Simulation summary

With DFT (PBEsol), we obtain for silver niobate in Cmcm an enthalpy of formation of -1.89 eV per atom. Calculations on HgZnS2 in P3m1 (-1.6% uniaxial strain along [0001]) with DFT (PBE) yield an average strain perpendicular to the loading direction of 0.509 %. With MACE-MPA-0 (machine-learned potential), we obtain for WZrC2 in P3m1 a polycrystalline shear modulus in the Voigt-Reuss-Hill approximation of 25.21 GPa, a modulus of elasticity (Hill average) of 72.46 GPa, a C11 of 249.2 GPa, a C12 of 238.7 GPa, a C13 of 140.8 GPa and a C33 of 227.5 GPa. Calculations on LuAuSn in F-43m (at 2 GPa) with r2SCAN meta-GGA yield an average volume per atom of 23.6 Å³ per atom. Measurements on LuAuSn (F-43m) at ambient pressure find a volume of 23.58 Å³/atom (diffraction). With DFT (PBE), we obtain for RuPtCu2Al8 in C2 (+0.5% biaxial strain in the (001) plane) a computed electronic band gap of 0.00 eV. With DFT (PBEsol), we obtain for Ba2NbTiO6 in P4/mmm (+1% biaxial strain in the (110) plane) an average volume per atom of 13.3 Å³ per atom. With DFT (PBEsol), we obtain for α-molybdenum monoboride (+3% uniaxial strain along [100]) an average volume per atom of 10.3 Å³ per atom. Experiment gives unstrained MoB (I41/amd) a volume of 10.23 Å³/atom (diffraction). With DFT (PBE), we obtain for HfSiO4 in C2 a mean distance between the hafnium site and the 4 closest atoms of 1.943 Å. With vdW-DF-C09, we obtain for FeNiB2 in Amm2 an electronic density of states near the Fermi level (within about 0.2 eV) of 0.466 states/eV per atom, a mean magnitude of the group velocity on the Fermi surface of 2.897 10⁵ m/s, a spin polarization near EF of 4.34 % and a highest spin moment of any atom of 0.852 μB. With PET-OMAD-S (machine-learned potential), we obtain for InGa3Sb4 in Pmm2 an average volume per atom of 30.0 Å³ per atom. Calculations on InAl5P6 in P31m with PBEsol+D3 yield an average volume per atom of 21.2 Å³ per atom. With rev-vdW-DF2, we obtain for AsMnSe3 in C2/m an enthalpy of formation of -0.22 eV per atom.